[PET-OMat-S (machine-learned potential)] Sn₂GeSiO₈ (space group I4̄, tetragonal), +1.5% biaxial strain in the (100) plane, other dimensions held: E_strained − E_unstrained = 4.751 meV per atom, average in-plane normal stress (+ tensile, − compressive) = 4.570 GPa
[PET-OMat-S (machine-learned potential)] CdF₂ (cadmium(II) fluoride), two-dimensional (2D) nanosheet, +0.8% uniaxial strain along a shortest lattice vector: lowest Γ-point phonon frequency excluding acoustic modes (imaginary reported as negative) = 232.3 cm^-1
[PBE] ordered Ga₀.₇₅Al₀.₂₅As (space group Pmm2, orthorhombic): cell volume per atom = 24 A^3/atom
[r²SCAN] ZrCuSi2 (space group P4/nmm), -3% biaxial strain in the (001) plane: εzz (z normal to the (001) plane) = 3.066 %
[LAK] Ag₆InSi (space group P4/mmm, tetragonal), +1.5% biaxial strain in the (001) plane: density of states within about 0.2 eV of the Fermi energy = 0.300 states/eV per atom
[LDA] InS (indium monosulfide), two-dimensional (2D) nanosheet, +0.75% uniaxial strain in its plane, at right angles to a shortest lattice vector: conduction-band effective mass = 0.23 m0
[PBE+D3] double perovskite Cs₂CuBiCl₆, at 4 GPa: harmonic mean of the directional hole effective masses = 0.413 m0
[PBEsol] PdNiSn2 (space group P-3m1): cell volume per atom = 18 A^3/atom
[PBEsol] W₂NbMoGe₂Si₆ (space group Pm, monoclinic), -1% biaxial strain in the (001) plane: density of states within about 0.4 eV of the Fermi energy = 0.233 states/eV per atom, E_strained − E_unstrained = 4.188 meV per atom, average in-plane normal stress (+ tensile, − compressive) = -4.781 GPa
[CHGNet 0.3.0 (machine-learned potential)] cubic rubidium selenide: cell volume per atom = 44 A^3/atom [measured: volume 42.97 Å³/atom (diffraction)]
[PBEsol] V2HfTa2C5 (space group Immm), -1.6% biaxial strain in the (010) plane: cell volume per atom = 10 A^3/atom
[LAK] Ru₄Pt (space group P3̄m1, trigonal): density of states within about 0.2 eV of the Fermi energy = 0.943 states/eV per atom